rock-salt LaN (Fm-3m): calculated and measured properties

Formation energy. Calculations give -1.587 eV/atom with r2SCAN+D4, -1.54 eV/atom with LAK, -1.35 eV/atom with the RPA on formation and cohesion (on PBE's orbitals), -1.443 eV/atom with HSEsol, -1.281 eV/atom with PBE, -1.401 eV/atom with PBEsol, -1.367 eV/atom with RPA@r2SCAN, -1.146 eV/atom with PET-OMAD-S (machine-learned potential), -1.617 eV/atom with PET-MAD (a learned potential that was trained on r2SCAN), at its own relaxed structure and not DFT's, -1.569 eV/atom with LDA, -1.379 eV/atom with HSE06, -1.398 eV/atom with PBE0, -1.519 eV/atom with r²SCAN and -1.323 eV/atom with BLYP. Measurements give -302 kJ/mol, or -1.57 eV/atom (formation enthalpy, rock salt), -303.3 kJ/mol, or -1.572 eV/atom (formation enthalpy, 298 K, Barin thermochemical tables) and -72 kcal/mol, or -1.56 eV/atom (formation enthalpy, 298 K).

Density. Calculations give 6.72 g/cm³ with BEEF-vdW, 6.795 g/cm³ with PBE, 7.018 g/cm³ with PBEsol, 6.8 g/cm³ with r²SCAN, 6.86 g/cm³ with r2SCAN+rVV10 and 6.82 g/cm³ with r2SCANh. Experiment gives 6.73 g/cm³.

Debye temperature. Calculations give 393.1 K with PBE, 400 K with LDA, 405 K with MS2, 404.8 K with PW91, 424 K with r2SCAN0, 410 K with r2SCAN+rVV10, 348.2 K with PET-OMAD-S (machine-learned potential), 420 K with PBE0, 399 K with LAK, 393.4 K with AM05, 414 K with r2SCANh, 418.9 K with HSE06, 400 K with optB88-vdW and 405.6 K with r²SCAN. In the lab it is 300 K (B1, calorimetric, computed per mole of metal atoms, not per mole of all atoms, low-temperature specific heat).

Lattice constant a. Calculations give 5.29 Å with PBE0, 5.285 Å with HSE06, 5.278 Å with optB86b-vdW, 5.282 Å with rev-vdW-DF2, 5.216 Å with LDA, 5.3 Å with r2SCANh, 5.294 Å with revTPSS, 5.3 Å with r²SCAN, 5.251 Å with PBEsol, 5.254 Å with HSEsol, 5.327 Å with BEEF-vdW, 5.3 Å with optB88-vdW, 5.295 Å with SCAN and 5.307 Å with PBE. Measurements give 5.299 Å (powder X-ray diffraction) and 5.295 Å (NaCl type).

Volume. Calculations give 18.66 Å³/atom with r²SCAN, 18.51 Å³/atom with r2SCAN+D4, 18.34 Å³/atom with MS2, 18.41 Å³/atom with r2SCAN+D3(BJ), 18.47 Å³/atom with HSE06, 18.57 Å³/atom with CHGNet 0.3.0 (machine-learned potential), 18.12 Å³/atom with AM05, 18.62 Å³/atom with MS-B86bl, 18.68 Å³/atom with PBE, 17.77 Å³/atom with LDA, 18.51 Å³/atom with PBE0, 18.29 Å³/atom with PBE+D3, 18.62 Å³/atom with MACE-MPA-0 (a learned potential that was trained on PBE), at its own relaxed structure and not DFT's and 17.92 Å³/atom with PET-MAD (a learned potential that was trained on r2SCAN), at its own relaxed structure and not DFT's. Experiment gives 18.62 Å³/atom (diffraction) and 18.30 Å³/atom (diffraction).

Cohesive energy. Calculations give 6.1 eV/atom with r2SCAN+rVV10, 6.03 eV/atom with PBE and 5.88 eV/atom with r²SCAN. Measurements give 6.26 eV per atom, 1205 kJ/mol, or 6.244 eV per atom (heats of formation) and 289 kcal/mol, or 6.27 eV per atom (six-coordinate structure).

Bulk modulus. Calculations give 136.1 GPa with PET-MAD-S 1.6 (machine-learned potential), 124 GPa with MACE-MPA-0 (machine-learned potential), 135 GPa with r2SCAN+rVV10, 146.2 GPa with CHGNet 0.3.0 (machine-learned potential), 122.8 GPa with PBE, 126.9 GPa with SevenNet-l3i5 (machine-learned potential), 135.4 GPa with HSE06, 118.1 GPa with PET-OMat-S (machine-learned potential), 129.3 GPa with PBEsol, 134.1 GPa with the RPA on the bulk modulus (on r2SCAN's orbitals), 136.7 GPa with LDA, 122 GPa with rVV10, 127.3 GPa with PBE+D4 and 132 GPa with r²SCAN. In the lab it is 135 GPa (rocksalt (B1), powder, 300 K, high-pressure XRD) and 135.5 GPa (powder, high-pressure XRD).